First-principles data

- TiMoN2 in P-6m2, -2% biaxial strain in the (10-10) plane: optB88-vdW density of states within about 0.2 eV of the Fermi energy 0.371 states/eV per atom, Fermi velocity averaged over the Fermi surface 2.218 10⁵ m/s
- Pb$_3$C$_2$Ge in No. 156, [0001] axis strained uniaxially by +1.5%: PW91 density of states within about 0.2 eV of the Fermi energy 0.245 states/eV per atom
- ReCl$_6$ (rhenium hexachloride) in No. 148: rev-vdW-DF2 density of states within about 0.2 eV of the Fermi energy 0.630 states/eV per atom, spin polarization near E$_F$ 69.68 %, maximum atom-resolved spin moment 0.772 μ_B
- InMnO$_3$ in No. 194: GGA-PBEsol (remark: not the ground state) density of states within about 0.2 eV of the Fermi energy 0.162 states/eV per atom, spin polarization near E$_F$ -17.40 %, maximum atom-resolved spin moment 3.336 μ_B; vs experimental value: InMnO3 (P63cm): ordered moment = 3.25 μB (for Mn, at 1.5 K, by neutron diffraction, on a powder)
- VTiCN in R3m, -1.2% uniaxial strain along [0001]: r²SCAN density of states within about 0.2 eV of the Fermi energy 0.419 states/eV per atom, Fermi velocity averaged over the Fermi surface 4.370 10⁵ m/s, elastic strain energy 2.222 meV atom⁻¹, applied uniaxial stress (σ > 0 for tension) -6.084 GPa
- MoReS4, sheet, on the lattice of MoReSe4: GGA-PBEsol density of states within about 0.2 eV of the Fermi energy 0.468 states/eV per atom
- CoCuAl$_2$ in No. 123, [100] axis strained uniaxially by +0.75%: AM05 density of states within about 0.2 eV of the Fermi energy 0.494 states/eV per atom, Fermi velocity averaged over the Fermi surface 4.628 10⁵ m/s, spin polarization near E$_F$ 1.17 %, maximum atom-resolved spin moment 0.276 μ_B
- In$_2$Al$_5$ in No. 139: GGA-PBEsol density of states within about 0.2 eV of the Fermi energy 0.394 states/eV per atom